First-principles data

Ba₆Zn₂CdIn₃ in Immm, #71 / optB88-vdW / density of states within about 0.4 eV of the Fermi energy: 0.753 states/eV per atom
Fe₃GaN in Cmcm, #63 / r2SCAN / density of states within about 0.2 eV of the Fermi energy: 0.675 states/eV per atom / degree of spin polarisation around EF: -37.06 % / largest on-site spin moment: 2.371 Bohr magnetons
YSc₂InN₄ in Cm, #8 / mBJ / calculated VBM–CBM gap: 1.89 eV
CoPd₅ in R32, #155, biaxially strained by -2% in the (0001) plane / SevenNet-0 (machine-learned potential) / average volume per atom: 14.5 Å^3/atom
BaCuAg2In in I4mm, -3% uniaxial strain along [001] / r2SCAN / average volume per atom: 24.1 Å^3/atom
InGa5P2As4 in Pm, -1.2% biaxial strain in the (001) plane / HSE06 / calculated VBM–CBM gap: 1.38 eV
La₂Cd₂Ge in Cmcm, #63, [100] axis strained uniaxially by +1.5% / PBEsol / density of states within about 0.2 eV of the Fermi energy: 0.920 states/eV per atom / elastic strain energy: 1.201 meV/atom / tension-positive uniaxial stress: 1.055 GPa
La2Si2O7 in C2/m / MACE-MPA-0 (machine-learned potential) / average volume per atom: 15.0 Å^3/atom [experimental value: La2Si2O7 (P-1): volume 13.17 Å³/atom (diffraction)]